First-principles data

rVV10 gives Sb2SSeTe in #160 ((0001) plane strained biaxially by +1.5%) an average volume per atom of 29 Å3/atom.
rev-vdW-DF2 gives GeSb2Se2Te2 in #44 an average volume per atom of 31 Å3/atom.
PET-OMAD-S (machine-learned potential) gives ordered In0.5Ga0.5P0.5As0.5 in #156 (+1.5% [0001] uniaxial strain) an average volume per atom of 24 Å3/atom.
PET-OMat-S (machine-learned potential) gives MnCu7Sb4 in #38 (+2% [001] uniaxial strain) an average volume per atom of 17 Å3/atom.
PET-OMAD-S (machine-learned potential) predicts that ordered Hf0.5Zr0.5N in #187 (P-6m2 chemical order, 50% hetero-pairs) has an average volume per atom of 12 Å3/atom.
DFT (PBE) predicts that LiAgB2Ge2 in #164 has an average volume per atom of 15 Å3/atom.
DFT (PBE) gives ZnAl2CGe in #156 an average volume per atom of 17 Å3/atom.
PET-OMAD-S+D3(BJ) (machine-learned potential) gives Cs2Pt3S2Se2 in #42 ((001) plane strained biaxially by +1%) an average volume per atom of 25 Å3/atom.
PET-OMAD-S (machine-learned potential) predicts that Zr2NTe in Pmm2 (-3% biaxial strain in the (100) plane) has an average volume per atom of 17 Å3/atom.
r2SCAN+D3(BJ) predicts that cubic CsPbCl3 in #221 has an average volume per atom of 36 Å3/atom. Experiment gives it a volume of 35.22 Å³/atom (diffraction).
PET-MAD-S 1.6 (machine-learned potential) predicts that SrCuSb in #194 ((0001) plane strained biaxially by +3%) has an average volume per atom of 27 Å3/atom.
r2SCAN+D4 gives InGa2Sb3 in P63mc an average volume per atom of 31 Å3/atom.
SevenNet-l3i5+D3(BJ) (machine-learned potential) gives MgZnO2 in P-6m2 (-2.25% biaxial strain in the (10-10) plane) an average volume per atom of 11 Å3/atom.
DFT (PBE) predicts that Ta2V2CN3 in #156 has an average volume per atom of 10 Å3/atom.
MACE-MPA-0 (machine-learned potential) gives Hf3SiO8 in #12 an average volume per atom of 11 Å3/atom.
DFT (r2SCAN) predicts that HfZr2TiO8 in P-4m2 has an average volume per atom of 11 Å3/atom.
PBE+D3 predicts that In2GaP3 in Imm2 (+1.5% uniaxial strain along [100]) has an average volume per atom of 24 Å3/atom.
PET-OMat-S (machine-learned potential) predicts that CuPt-ordered In0.5Ga0.5P (1 GPa) has an average volume per atom of 23 Å3/atom.
Stillinger-Weber (force field) gives ordered Cd0.5Hg0.5Se in #156 an average volume per atom of 28 Å3/atom.
DFT (PBEsol) predicts that Cd2ZnTe3 in #119 has an average volume per atom of 32 Å3/atom.
DFT (r2SCAN) predicts that hexagonal Co2Ge (5 GPa) has an average volume per atom of 11 Å3/atom.
DFT (PBE) predicts that CaSnS3 in #160 has an average volume per atom of 23 Å3/atom.
MACE-MPA-0 (machine-learned potential) predicts that Fe3Si in Pm-3m has an average volume per atom of 11 Å3/atom. Measurements on Fe3Si (Fm-3m) find a volume of 11.34 Å³/atom (diffraction).
PET-MAD-S 1.6 (machine-learned potential) gives ordered Zr0.2Ti0.8N in #87 (+2.4% [100] uniaxial strain) an average volume per atom of 10 Å3/atom.